1. Mn6Ga2CN in P4/mmm: PBE second-order elastic constant C13 107.6 GPa, second-order elastic constant C33 444.5 GPa, second-order elastic constant C44 102.0 GPa, maximum local spin moment 1.332 μB, Poisson's ratio (Voigt–Reuss–Hill average) 0.261, longitudinal sound speed in the polycrystalline material 7.166 km/s
2. Ba3ZrTi2O9 in Pmm2, +3.38% [010]/[100] shear strain: rigid-ion Morse (force field) (remark: doubtful) E_strain 5.306 meV/atom, shear stress 3.721 GPa
3. tetragonal WSi2 in I4/mmm, (001) biaxial strain, ε = -1.2%: PBEsol density of electronic states g(E) within roughly 0.2 eV on either side of the Fermi level 0.088 states/eV per atom, E_strain 6.644 meV/atom, mean in-plane stress σ_∥ (positive = tensile) -6.706 GPa
4. ordered Sn0.125Si0.875 in P-43m: r²SCAN VRH shear modulus G 59.62 GPa, VRH Young's modulus 145.5 GPa, second-order elastic constant C11 147.9 GPa, second-order elastic constant C12 56.16 GPa, second-order elastic constant C44 71.06 GPa, Poisson's ratio (Voigt–Reuss–Hill average) 0.220
5. CuRhAl2 in P4/mmm: PBEsol enthalpy of formation -0.65 eV per atom
6. LiInO2 in R-3m: PBE+D3(BJ) lowest optical-branch frequency at the BZ center (negative for an imaginary mode) 131.2 1/cm
7. BaZrS3 in P63/mmc, on the lattice of BaZrSe3: PBE (remark: doubtful: the gap is so narrow that the bands may be crossed or inverted) calculated smallest direct gap 0.108 eV; vs expt.: unstrained BaZrS3 (Pnma): band gap 1.88 eV (powder, diffuse reflectance)
8. eta-Hf3N2 in R-3m, +1% biaxial strain in the (0001) plane: r²SCAN density of electronic states g(E) within roughly 0.2 eV on either side of the Fermi level 0.249 states/eV per atom, E_strain 3.717 meV/atom, mean in-plane stress σ_∥ (positive = tensile) 4.391 GPa
9. alpha-ThSi2-type LaSi2: MACE-MPA-0 (machine-learned potential) V/N 21.4 Å³ per atom
10. MgSnO2 in P4mm: rVV10 calculated smallest direct gap 1.787 eV
11. AuLi in P63/mmc: PET-OMat-S (machine-learned potential) V/N 19.3 Å³ per atom
12. CoPdSi4 in R-3m, -2% [0001] uniaxial strain: r²SCAN (remark: doubtful: the average over energy may be far from the value at the Fermi level itself, and can even change the other way) density of electronic states g(E) within roughly 0.4 eV on either side of the Fermi level 0.204 states/eV per atom
13. ordered CdS0.25Se0.5Te0.25 in Cm, -3% [010] uniaxial strain: Stillinger-Weber (force field) V/N 28.0 Å³ per atom
14. γ-NaFeO2, P212121 starting geometry: PBEsol (remark: not the ground state) maximum local spin moment 3.585 μB, E − E(P41212) 0.00 meV/atom; vs expt.: NaFeO2 (β, Pna21): ordered moment 4.2 μB (for Fe, 290 K)
15. BiSbSe3, 2D form: r²SCAN electron affinity 4.84 eV
16. LiHg3O2 in R-3m: PBEsol enthalpy of formation -0.38 eV per atom